Computed values

Within PBE, Ge5HfN8 (Pm) is found to have a static permittivity of 11.0.
Experiment gives unstrained CsCl (phase not stated) a static permittivity of 7.2 (single crystal, low frequency). rock-salt CsCl (on the lattice of CsBr) was studied in PBEsol, where its static permittivity equals 9.3.
In experiments on Ge3N4 (phase not stated), the static permittivity is 6.5 (film). Within PBEsol, Ge3N4 (I-43d) is found to have a static permittivity of 12.3.
When Mg2SnO4 (alloy, Fd-3m) at ambient pressure is measured, the static permittivity is 7.6 (microwave cavity). normal spinel Mg2SnO4 (Fd-3m) (at 10 GPa) was studied in PBEsol, where its static permittivity equals 9.3.
In the lab, MgTe (P63mc) shows a static permittivity of 6.1 (β, wurtzite). wurtzite MgTe was studied in PBE+D3(BJ), where its static permittivity equals 7.8.
Within r²SCAN+D3(BJ), Zr2As3PS12 (Pm) (+0.75% shear strain between [001] and [010]) is found to have a static permittivity of 10.6.
In the lab, CaCO3 (R-3c) shows a static permittivity of 8 (calcite, typical rounded value, at MHz to GHz). Within r²SCAN+D3(BJ)-ATM, calcite CaCO3 (R-3c) is found to have a static permittivity of 8.6.
Within PBEsol, MgZnO2 (P3m1) (-4.5% biaxial strain in the (0001) plane, other dimensions held) is found to have a static permittivity of 6.5.
Within PBEsol, the barium zinc fluoride BaZnF4 (Cmc2_1) (+1% uniaxial strain along [100]) is found to have a static permittivity of 13.8.
Within PBEsol, SnGeO4 (I41md) (+1.5% biaxial strain in the (001) plane) (remark: doubtful) is found to have a static permittivity of 20.4.
Experiment gives Hf0.5Zr0.5O2 (alloy, Pca21) a static permittivity of 36 (10 nm film, 1 kHz, zero bias, oxygen-rich (10 s ozone dose), ferroelectric, small-signal capacitance). ordered Hf0.5Zr0.5O2 (Pc) (+1% biaxial strain in the (010) plane) was studied in r²SCAN, where its static permittivity equals 19.3.
Within PBEsol, ordered Ga0.2Al0.8Sb (Imm2) (+1.5% biaxial strain in the (100) plane) (remark: doubtful) is found to have a static permittivity of 14.9.
the yttrium indium nitride Y2InN3 (P-3m1) (at 5 GPa) was studied in PBEsol, where its static permittivity equals 38.7.
ordered Sc0.5In0.5N (R-3m) (+1% biaxial strain in the (0001) plane) was studied in PBE, where its static permittivity equals 52.2.
Measurements on AlSb (F-43m) find a static permittivity of 11 (300 K). Within PBE+D3(BJ), wurtzite AlSb (remark: doubtful) is found to have a static permittivity of 12.7.
CdMg3Te4 (Cm) was studied in PBEsol, where its static permittivity equals 8.6.
Within PBEsol, rock-salt BaTe (Fm-3m) is found to have a static permittivity of 12.7.
Within PBE, Li6TeO6 (R-3) is found to have a static permittivity of 9.0.
Within PBEsol, ordered AlP0.5As0.5 (Cm) is found to have a static permittivity of 11.1.
the cesium lithium bismuth bromide Cs2LiBiBr6 (Fm-3m) (+0.5% uniaxial strain along [111]) was studied in PBEsol, where its static permittivity equals 16.6.
SbNbO4 (P2_1/c) was studied in r²SCAN, where its static permittivity equals 29.5.
Measurements on unstrained SrF2 (Fm-3m) find a static permittivity of 6.45 (single crystal, 300 K, at 8.5 GHz). cubic SrF2 (-1.5% biaxial strain in the (001) plane) was studied in PBEsol, where its static permittivity equals 6.8.
In the lab, Al2O3 (R-3c) shows a static permittivity of 9.4 (96% alumina ceramic). alpha-Al2O3 (R-3c) was studied in PBE, where its static permittivity equals 11.0.
Within PBE, matlockite-type BaFCl is found to have a static permittivity of 10.0.
Measurements on unstrained SiC (4H, P63mc) find a static permittivity of 9.76. Within PBEsol, 4H-SiC (P6_3mc) (+3.6% shear strain between [11-20] and [1-100]) is found to have a static permittivity of 10.6.
Within PBE+D3(BJ), ScTaCl8 (P2) (+2% biaxial strain in the (001) plane, other dimensions held) is found to have a static permittivity of 6.4.
ordered Al0.5In0.5N (P3m1) (on the lattice of AlGaN2) was studied in PBEsol, where its static permittivity equals 8.8.
ordered Mg0.25Cd0.5Zn0.25S (P3m1) (+1.5% biaxial strain in the (0001) plane) was studied in PBEsol, where its static permittivity equals 9.0.
Within r²SCAN, ordered Rb0.5K0.5Cl (P4/mmm) (+1% uniaxial strain along [100]) is found to have a static permittivity of 5.2.
the scandium indium nitride Sc2InN3 (Immm) (at 6 GPa) was studied in PBE, where its static permittivity equals 41.9.
Measurements on SnO2 (P42/mnm) find a static permittivity of 14 (cassiterite, natural mineral, dielectric-liquid separation method). Within PBE, rutile SnO2 (P42/mnm) (remark: doubtful) is found to have a static permittivity of 12.8.
InAl5Sb6 (P3m1) was studied in PBEsol (remark: doubtful), where its static permittivity equals 13.9.